Computed values

At the MS2 level, Al₂GaPtCa (I4mm) shows a density of states within about 0.2 eV of the Fermi level of 0.401 states/eV per atom. At the PBEsol level, V₂LuYSe₈ (I-4) ((001) plane strained biaxially by +1.5%) shows a volume of 24 Å³/atom. At the PBEsol level, Sc₆BCSn₂ (Fm-3m) shows a volume of 19 Å³/atom. According to r2SCAN, AuCuTi (I4mm) has a net moment of 0.2 μB/atom. At the HSEsol+SOC level, M'-yttrium tantalate (P2/c) shows a calculated band gap of 5.7 eV. In the lab, YTaO4 (P2/c) shows an optical gap of 5.1 eV (at an unstated temperature, from absorption and luminescence, on a powder). At the LC-ωPBE level, SnCuScS₃ (Cmc2₁) shows a volume of 20 Å³/atom. At the HSE06+D3(BJ) level, AlBr₂I (P-1) (under 2 GPa) shows a volume of 30 Å³/atom. According to PET-OMAD-S (machine-learned potential), CaPN (P2₁/m) (remark: without LO-TO splitting) has a top optical phonon of 960 cm-1. According to r2SCAN, SrPdAg4 (F-43m) has a density of 8.609 g/cm³, a mean distance to the nearest neighbour of 2.922 Å, a lattice constant a of 7.844 Å and a mean distance from the Sr site to its 16 nearest neighbours of 3.289 Å. At the r2SCAN level, HfSi₄C₅ (P3m1) shows a static permittivity of 13. At the PET-OMAD-S (machine-learned potential) level, ZnNa₄ (I4/mmm) (remark: without LO-TO splitting) shows a top optical phonon of 142 cm-1. According to PBEsol, In₂Cu (Fm-3m) has a bulk modulus of 71 GPa. According to r2SCAN, Mg2Pd2Sn (Immm) (remark: doubtful) has a lowest optical phonon at the zone centre (negative if imaginary) of 44.96 cm⁻¹. At the rVV10 level, Ga₄Te₃Se (P3m1) (shear strain of +0.75% between the [0001] and [11-20] directions) (remark: doubtful: the gap is so narrow that the bands may be crossed or inverted) shows a calculated band gap of 0.1 eV. At the MACE-MPA-0+D3(BJ) (machine-learned potential) level, Pt₂MgCaO₆ (R3) shows a lowest optical phonon at the zone centre (negative if imaginary) of 154.3 cm⁻¹. At the PET-OMat-S (machine-learned potential) level, In₂Zr₃Lu (P-3m1) (remark: without LO-TO splitting) shows a top optical phonon of 180 cm-1.